[PBE] W2MoCrN4 (space group No. 8), under biaxial strain of -1.5% in the (100) plane (remark: doubtful): density of states within about 0.2 eV of the Fermi level = 0.557 states/eV per atom, energy relative to the unstrained cell = 9.921 meV/atom, mean in-plane stress, positive in tension = -10.15 GPa
[PBE+D3(BJ)] GaSbTe3 (space group No. 12): density of states within about 0.2 eV of the Fermi level = 0.370 states/eV per atom
[WC] Ba2HfTe4 (space group No. 139) (remark: doubtful): density of states within about 0.2 eV of the Fermi level = 0.086 states/eV per atom
[rev-vdW-DF2+U] NaCl-type HoBi: density of states within about 0.2 eV of the Fermi level = 1.519 states/eV per atom, mean Fermi velocity = 1.453 10⁵ m/s, spin polarisation near the Fermi level = -78.20 %, largest spin moment on one atom = 3.719 μB; vs expt.: ordered moment = 10.3 μB (tetragonally distorted rock-salt, antiferromagnetic, single crystal, for Ho, single-crystal neutron diffraction refinement)
[PBE+D3(BJ)] TlInSe3 (space group No. 160) (remark: doubtful): density of states within about 0.2 eV of the Fermi level = 0.199 states/eV per atom
[AM05] Heusler TiFe2Sn (space group No. 225), under biaxial strain of -2.4% in the (001) plane: density of states within about 0.2 eV of the Fermi level = 0.290 states/eV per atom, mean Fermi velocity = 1.674 10⁵ m/s
[r2SCAN] ZnPbSi (space group P63/mmc) (remark: doubtful): density of states within about 0.2 eV of the Fermi level = 0.455 states/eV per atom
[LDA] TiWAgCu2 (space group No. 107): density of states within about 0.2 eV of the Fermi level = 0.887 states/eV per atom
[PBE] Fe4N (space group No. 221): density of states within about 0.2 eV of the Fermi level = 1.268 states/eV per atom, spin polarisation near the Fermi level = -36.00 %, largest spin moment on one atom = 2.918 μB; vs expt.: ordered moment = 2 μB (for Fe, face-centre site next to N, approximate)
[vdW-DF-C09] AlB2 (space group P6/mmm): density of states within about 0.2 eV of the Fermi level = 0.124 states/eV per atom
[PBE] FeCoPdAu (space group No. 47), at the lattice parameters of FeCoPdNi: density of states within about 0.2 eV of the Fermi level = 0.726 states/eV per atom, mean Fermi velocity = 3.663 10⁵ m/s, spin polarisation near the Fermi level = -66.75 %, largest spin moment on one atom = 2.900 μB
[LDA] CoNiGeSi (space group No. 4), -1.5% biaxial strain in (010), no Poisson relaxation: density of states within about 0.2 eV of the Fermi level = 0.458 states/eV per atom
[PBEsol] HfTiSe4 (space group I-4m2) (remark: doubtful): density of states within about 0.2 eV of the Fermi level = 0.176 states/eV per atom
[PBE] HfTa3 (space group Cmmm), +3% uniaxial strain along [001]: density of states within about 0.2 eV of the Fermi level = 1.501 states/eV per atom
[LDA] PdPt2Ni (space group No. 47), -1.2% axial strain in the [010] direction: density of states within about 0.2 eV of the Fermi level = 1.800 states/eV per atom, mean Fermi velocity = 2.728 10⁵ m/s, largest spin moment on one atom = 0.000 μB
[PBE] CdCo2O3 (space group I-4m2) (remark: not the ground state; doubtful): density of states within about 0.2 eV of the Fermi level = 0.600 states/eV per atom
[PBE] TiNbCN (space group P3m1), on the lattice of TiMoCN: density of states within about 0.2 eV of the Fermi level = 0.533 states/eV per atom
[MS2] ZrTaSi2 (space group No. 11): density of states within about 0.2 eV of the Fermi level = 0.446 states/eV per atom
[LDA] AlBNAs (space group No. 160): density of states within about 0.2 eV of the Fermi level = 0.146 states/eV per atom
[PBEsol] delta-HfN: density of states within about 0.2 eV of the Fermi level = 0.300 states/eV per atom, mean Fermi velocity = 11.01 10⁵ m/s, shear modulus (Hill average) = 168.4 GPa, Young's modulus (Hill average) = 422.6 GPa, elastic constant C11 = 627.9 GPa, elastic constant C12 = 117.4 GPa; vs expt.: shear modulus = 202 GPa (cubic), Young's modulus = 411 GPa (rock salt), C11 = 679 GPa (295 K, neutron scattering), C12 = 119 GPa (rock salt)
[PBEsol] Zr2MoN3 (space group No. 164): density of states within about 0.2 eV of the Fermi level = 0.490 states/eV per atom
[LDA] YAu4In (space group F-43m) (remark: doubtful): density of states within about 0.2 eV of the Fermi level = 0.160 states/eV per atom
[WC] tau-AlMn: density of states within about 0.2 eV of the Fermi level = 0.546 states/eV per atom, mean Fermi velocity = 4.618 10⁵ m/s, spin polarisation near the Fermi level = -39.24 %, largest spin moment on one atom = 2.365 μB; vs expt.: AlMn (τ, P4/mmm): ordered moment = 1.94 μB (for Mn)
[PW91] PdNiGe (space group No. 129), +3% biaxial strain in (001), no Poisson relaxation: density of states within about 0.2 eV of the Fermi level = 0.191 states/eV per atom